DFT results

PET-OMat-S (machine-learned potential) gives SrZnGeSe4 in Ama2 a volume of 28.0 Å³ per atom.

DFT-LDA gives Ag2Cr3TaS8 in R-3m (magnetic configuration: parallel) a volume of 17.9 Å³ per atom.

rev-vdW-DF2 gives FeTe3 in P21/m a volume of 24.7 Å³ per atom.

DFT (r2SCAN) gives β-UCdO4 (ε_[001] = +2.4%, uniaxial) a volume of 14.3 Å³ per atom. Measurements on unstrained UCdO4 (Cmmm) find a volume of 14.09 Å³/atom (diffraction).

hybrid DFT (HSE06) gives MgCa in Pm-3m a volume of 31.6 Å³ per atom.

TPSSh predicts that ilmenite-type zinc metasilicate in R-3 has a volume of 9.0 Å³ per atom. Measurements on ZnSiO3 (C2/c) find a volume of 11.05 Å³/atom (diffraction).

MACE-MPA-0 (machine-learned potential) gives ScMn2In4 in I4/mmm a volume of 20.5 Å³ per atom.

DFT (PBEsol) predicts that CrRuFe2 in P4/mmm (ε_[110] = +0.8%, uniaxial) (remark: doubtful) has a volume of 11.4 Å³ per atom.

N12 gives PtNi8 in I4/mmm (spin-restricted) a volume of 10.9 Å³ per atom.

PET-OMAD-S (machine-learned potential) gives PbCd2SeTe2 in Cm a volume of 35.3 Å³ per atom.

MACE-MPA-0 (machine-learned potential) predicts that La2ZnPtO6 in C2/m has a volume of 13.0 Å³ per atom.

DFT (PBEsol) predicts that tin ditelluride in Pa-3 (under biaxial strain of -1.5% in the (111) plane) has a volume of 34.6 Å³ per atom.

HSE03 predicts that Ni2AgAl3 in P3m1 has a volume of 14.0 Å³ per atom.

PET-OMat-S+D3(BJ) (machine-learned potential) predicts that SrMoS4 in I4_1/amd (under biaxial strain of +3% in the (001) plane) has a volume of 29.4 Å³ per atom.

HSE06+D3 gives C6H6Se4 in P2_1 (pressurized to 0.5 GPa) a volume of 14.0 Å³ per atom.

DFT (r2SCAN) gives Sr2HgPAs in Cmc2_1 a volume of 28.0 Å³ per atom.